GGA-PBEsol predicts that Ba2ZrHfO6 (space group No. 123) has a total (electronic + ionic) dielectric constant of 53. rev-vdW-DF2 gives Ta2W2S7Te (space group P3m1) a volume of 19 A^3/atom. GGA-PBEsol predicts that MnFe3PtNi3 (space group No. 44) (+1% (001) biaxial strain) has a net magnetization of 1.6 μB per atom. PET-OMat-S (machine-learned potential) predicts that La4PdPtAl2 (space group No. 25) has an isotropic shear modulus μ (Hill approximation) of 10.78 GPa, a Hill Young's modulus EH of 30.36 GPa, a Poisson's ratio from the Hill-averaged bulk and shear moduli of 0.409, a longitudinal wave velocity of the polycrystalline aggregate of 3.170 km/s, a speed of sound (shear waves, polycrystal) of 1.246 km/s and a Debye temperature (elastic) of 139.7 K. r²SCAN gives V4Zr (space group I4/m) a near-Fermi-level density of states (DOS, window half-width ≈ 0.2 eV) of 1.504 states/eV per atom. PET-OMat-S (machine-learned potential) gives YScSi (space group No. 139) an enthalpy of formation of -0.7 eV/atom. GGA-PBEsol predicts that Ta7Cr (space group No. 139) (at the lattice parameters of V7Cr) has a second-order elastic constant C33 of 732.8 GPa, a second-order elastic constant C44 of 126.0 GPa, a Poisson's ratio from the Hill-averaged bulk and shear moduli of 0.394, a longitudinal wave velocity of the polycrystalline aggregate of 5.785 km/s, a speed of sound (shear waves, polycrystal) of 2.424 km/s and a Debye temperature (elastic) of 350.0 K. PET-OMat-S (machine-learned potential) predicts that Sr2PbB3P3O15 (space group C2) (+2% uniaxial strain along [100]) has a volume of 12 A^3/atom. SevenNet-0 (machine-learned potential) predicts that ScHOSe (space group No. 11) (at the lattice parameters of LuHOSe) has a bulk modulus of 53 GPa. GFN1-xTB (tight binding) gives triclinic niobium trisulphide (remark: doubtful) a volume of 16 A^3/atom. r²SCAN predicts that Hf2InC MAX phase (space group P63/mmc) (-3% uniaxial strain along [1-100]) has a volume of 17 A^3/atom. rSCAN gives Ti3Sn (space group No. 221) (remark: doubtful) an avg. Fermi velocity vF of 2.039 10⁵ m/s. PET-OMat-S (machine-learned potential) gives LiMgFeO3 (space group Imm2) (-1.5% uniaxial strain along [001]) a volume of 9 A^3/atom. rev-vdW-DF2 gives GaBN2 (space group No. 39) a volume of 11 A^3/atom. rigid-ion Morse (force field) gives ZrGeO4 (space group Cmmm) a lowest zone-center optical phonon frequency (negative if imaginary) of 137.5 cm^-1. SevenNet-l3i5 (machine-learned potential) gives CaAg2CuF8 (space group I-4) a lowest zone-center optical phonon frequency (negative if imaginary) of -77.46 cm^-1. rMS-RPBEl gives ScGaAl2N4 (space group P1) (remark: doubtful: it includes the strain energy of another functional's geometry) an enthalpy of formation of -1.0 eV/atom. GGA-PBEsol predicts that KTaO3 (potassium metatantalate) (space group No. 65) has a theoretical minimum vertical band gap of 2.750 eV. In the lab, KTaO3 (Pm-3m) shows a smallest direct gap of 4.15 eV (295 K, spectroscopic ellipsometry). SCAN+rVV10 gives NbVO5 (space group No. 129) (at the lattice parameters of NbPO5) a theoretical energy band gap of 2.1 eV. HSE06 gives HfZrMo4O16 (space group C2) (-1% biaxial strain in the (001) plane) a theoretical energy band gap of 4.3 eV. HSE06 predicts that NaCuIn2Se4 (space group No. 5) (remark: doubtful: it includes the strain energy of another functional's geometry) has an energy relative to the I-42m ordering of -6.780 meV per atom. GGA-PBEsol gives ZrTi7Au2Ag2 (space group No. 107) (+1.5% (001) biaxial strain) a near-Fermi-level density of states (DOS, window half-width ≈ 0.4 eV) of 0.745 states/eV per atom, a ΔE vs. the undeformed cell of 1.952 meV per atom and a mean in-plane stress σ∥ (positive = tensile) of 1.336 GPa. r²SCAN predicts that Y4FeNi3 (space group No. 139) has a near-Fermi-level density of states (DOS, window half-width ≈ 0.4 eV) of 0.696 states/eV per atom. r²SCAN+D3(BJ) gives C21H12OS2 (space group No. 13) a volume of 10 A^3/atom. Measurements on it find a volume of 10.89 Å³/atom (293 K, diffraction). MACE-MPA-0 (machine-learned potential) predicts that YNi4SnAl2 (space group No. 166) has a second-order elastic constant C44 of 27.03 GPa, a Poisson's ratio from the Hill-averaged bulk and shear moduli of 0.335, a longitudinal wave velocity of the polycrystalline aggregate of 4.518 km/s, a speed of sound (shear waves, polycrystal) of 2.250 km/s and a Debye temperature (elastic) of 299.3 K. HSE06 predicts that RbCd2Zn2As3 (space group No. 115) (at the lattice parameters of RbMg2Zn2As3) has a theoretical energy band gap of 1.1 eV. CAM-B3LYP predicts that RhSb2 (rhodium diantimonide) (space group No. 14) (-1.2% strain applied along the [100] axis) has a theoretical minimum vertical band gap of 2.484 eV. HSE06 gives an isolated sheet of CrOCl (chromium(III) oxide chloride) (uniaxial strain of +0.5% in the sheet plane, transverse to the shortest primitive vector) a largest local magnetic moment (spin contribution) of 2.912 Bohr magnetons. r²SCAN predicts that MgPbSn2Te4 (space group No. 74) (ordered Imma structure with 62% unlike-atom pairs) has an enthalpy of formation of -0.5 eV/atom. PBEsol+SOC gives RbErS2 (space group R-3m) a largest local magnetic moment (spin contribution) of 2.613 Bohr magnetons and a maximum magnitude of the site-projected orbital moment of 4.048 Bohr magnetons. HSE06+D3(BJ) predicts that CdI2-type zirconium(IV) telluride (-0.8% strain applied along the [1-100] axis) has a near-Fermi-level density of states (DOS, window half-width ≈ 0.2 eV) of 0.145 states/eV per atom. LAK predicts that Mg4Pd3Zn (space group R-3m) has a theoretical energy band gap of 0.0 eV.